Computed values

hybrid DFT (HSE06) predicts that the (001) surface of Rh5Ni4 (I4/mmm) (3.6 Å film) has a net spin moment of 1.22 μB per atom.

r2SCAN+SOC predicts that MnAuCs2Br6 (I4/mmm) has a net spin moment of 0.40 μB per atom.

r2SCAN+rVV10 predicts that HfFe4Ge2 (P42/mnm) has a net spin moment of 1.38 μB per atom.

SOGGA gives Pt3Co (R-3m) a net spin moment of 0.72 μB per atom. Measurements on Co0.25Pt0.75 (Pm-3m) find a saturation moment per atom of 0.61 μB.

hybrid DFT (HSE06) gives MnGeCl4 (C2/m) a net spin moment of 0.83 μB per atom.

DFT (r2SCAN) predicts that FeRbO6I (P312) has a net spin moment of 0.22 μB per atom.

PBEsol+U predicts that the (001) surface of LiCrGe2O6 (C2/c) (10.2 Å film) has a net spin moment of 0.30 μB per atom.

DFT (r2SCAN) predicts that the (100) surface of WFePt2 (I4/mmm) (3.8 Å film) has a net spin moment of 0.74 μB per atom.

DFT (PBEsol) predicts that a freestanding sheet of CoAgCl3 (Cmc2_1) (1L) (remark: not the ground state) has a net spin moment of 0.60 μB per atom.

optPBE-vdW gives Cu4YLaO8 (I-4) a net spin moment of 0.12 μB per atom.

HISS gives ReCs2FBr5 (I4mm) (remark: not the ground state) a net spin moment of 0.33 μB per atom.

HSEsol gives Bi8Mg4Eu3Sr (Amm2) a net spin moment of 1.31 μB per atom.

hybrid DFT (HSE06) gives the (001) surface of Na2Li2IrO4 (C2/m) (6.0 Å film) a net spin moment of 0.11 μB per atom.

DFT (PBEsol) predicts that a (110) slab of ZnCrZr2 (P4/mmm) (film thickness 9.2 Å) has a net spin moment of 0.33 μB per atom.

DFT (r2SCAN) gives the (10-10) surface of FePt5 (P-62m) (12.4 Å film) a net spin moment of 0.92 μB per atom.

r2SCAN+rVV10 gives a (10-10) slab of Co3RuNb2 (P6_3/mmc) (film thickness 12.4 Å) a net spin moment of 0.77 μB per atom.

DFT-LDA predicts that a (10-11) slab of Sn4Mn6LaGe2 (P6/mmm) (film thickness 12.2 Å) has a net spin moment of 1.14 μB per atom.

HSE12s gives Al2CeGe2 (P-3m1) a net spin moment of 0.25 μB per atom.

DFT (PBEsol) gives Er2Mg (I4/mmm) a net spin moment of 1.50 μB per atom.

DFT (PBEsol) predicts that a (110) slab of MnCuSrSe3 (Cmcm) (film thickness 3.7 Å) has a net spin moment of 0.67 μB per atom.

DFT (r2SCAN) predicts that a (100) slab of UAsTe (P4/nmm) (film thickness 8.1 Å) has a net spin moment of 0.68 μB per atom.

DFT (PBEsol) predicts that a (10-10) slab of TiLiRb2Cl6 (P-3m1) (film thickness 6.0 Å) has a net spin moment of 0.10 μB per atom.

hybrid DFT (HSE06) gives a (111) slab of Ni8N (Fm-3m) (film thickness 16.4 Å) a net spin moment of 0.65 μB per atom.

WC predicts that a slab model of the (11-20) surface of AlCoRh2 (t ≈ 8 Å, outermost Al atoms replaced with Pt) has a net spin moment of 0.45 μB per atom.